DFT results

* ordered MoS0.75SeTe0.25 in Cm: PET-MAD-S 1.6+D3(BJ) (machine-learned potential) volume 20.2 Å³ per atom
* W3Ta3PtAg in Pmmm: PBEsol volume 16.3 Å³ per atom
* Hf2AuCuSi4 in P-4m2, +0.8% biaxial strain in the (110) plane: PET-MAD-S 1.6 (machine-learned potential) volume 16.1 Å³ per atom
* ZnB4Ge in Pmmm: LDA volume 9.2 Å³ per atom
* Ta3SeI7 in P63mc, at 2 GPa: PBE+D3(BJ) volume 28.4 Å³ per atom
* TmFe4Al8 in I4/mmm: PBE volume 14.5 Å³ per atom
* HfPtSi in F-43m, +3% uniaxial strain along [001]: rev-vdW-DF2 volume 18.8 Å³ per atom [lab value: unstrained HfPtSi (Pnma): volume = 15.91 Å³/atom (diffraction)]
* ordered Na2MgSe0.5S1.5 in Pmm2: r2SCAN volume 25.3 Å³ per atom
* B2 NiMn in Pm-3m: PET-OMat-S (machine-learned potential) volume 12.4 Å³ per atom [lab value: volume = 13.23 Å³/atom (diffraction)]
* ordered Mg2Hf0.5Ti0.5O4 in P2221: PBEsol volume 11.2 Å³ per atom
* zinc-blende mercuric selenide in F-43m, at 0.5 GPa: PBE+D3 volume 29.4 Å³ per atom [lab value: HgSe (F-43m) at ambient pressure: volume = 28.15 Å³/atom (diffraction)]
* Fe3Ni3Se8 in C2/m, -4.5% biaxial strain in the (001) plane: LDA volume 14.4 Å³ per atom
* PtRuNi2Si4 in Pm, +0.8% biaxial strain in the (001) plane: PBE volume 13.6 Å³ per atom
* ordered KCaAs0.5Sb0.5 in P4mm: PBEsol volume 35.1 Å³ per atom
* LiSbS2 in R-3m: PBEsol volume 19.8 Å³ per atom
* TaNbN2 in P-6m2, -1% uniaxial strain along [0001]: optB88-vdW volume 10.9 Å³ per atom
* Mn (manganese metal) in Fm-3m: PBE volume 10.8 Å³ per atom [lab value: Mn (I-43m): volume = 12.21 Å³/atom (298 K, diffraction)]
* KLaSn2O6 in P4/mmm, -1.5% uniaxial strain along [001]: PBEsol volume 13.3 Å³ per atom
* InFeO3 in R32: PBE volume 11.8 Å³ per atom [lab value: InFeO3 (P63/mmc): volume = 11.67 Å³/atom (296 K, diffraction)]
* ordered Cd0.5Mg0.5SnO3 in R3, -2.4% biaxial strain in the (11-20) plane: MACE-MPA-0 (machine-learned potential) volume 12.1 Å³ per atom
* Ti3Ag in Pm-3m, -2% biaxial strain in the (001) plane: PBE volume 17.0 Å³ per atom [lab value: unstrained Ti3Ag (P4/mmm): volume = 17.31 Å³/atom (diffraction)]
* Ta2I in C2/m: PBEsol volume 20.4 Å³ per atom
* Pb2HfSnO6 in P4/mmm, at 15 GPa: revTPSS volume 12.8 Å³ per atom
* Cd3Mn3B4O12 in R3: PBE+U volume 12.8 Å³ per atom
* HgMg2SeTe2 in P3m1, +1.2% biaxial strain in the (0001) plane: PBE+D3(BJ) volume 32.0 Å³ per atom
* KYS2 in R-3m, -3% biaxial strain in the (0001) plane: PBE volume 25.1 Å³ per atom [lab value: unstrained KYS2 (R-3m): volume = 25.54 Å³/atom (293 K, diffraction)]
* Au2InSb in P21/m: MACE-MPA-0 (machine-learned potential) volume 23.0 Å³ per atom
* PdNi3Si4 in Pm: GFN1-xTB (tight binding) (remark: doubtful: it relaxed to a cell whose proportions differ from the given one's by over 8%) volume 14.4 Å³ per atom
* GdH3O3 in P63/m, -1% biaxial strain in the (0001) plane: MACE-MPA-0 (machine-learned potential) volume 9.1 Å³ per atom [lab value: unstrained GdH3O3 (P63/m): volume = 9.00 Å³/atom (diffraction)]
* Hg2PI in P3m1: PBE+D3(BJ) volume 31.8 Å³ per atom
* HfTa3 in Cmmm, -1.5% uniaxial strain along [001]: CHGNet 0.3.0 (machine-learned potential) volume 19.2 Å³ per atom
* NbMnB4 in Pmmm, -3% uniaxial strain along [010]: PBEsol volume 8.2 Å³ per atom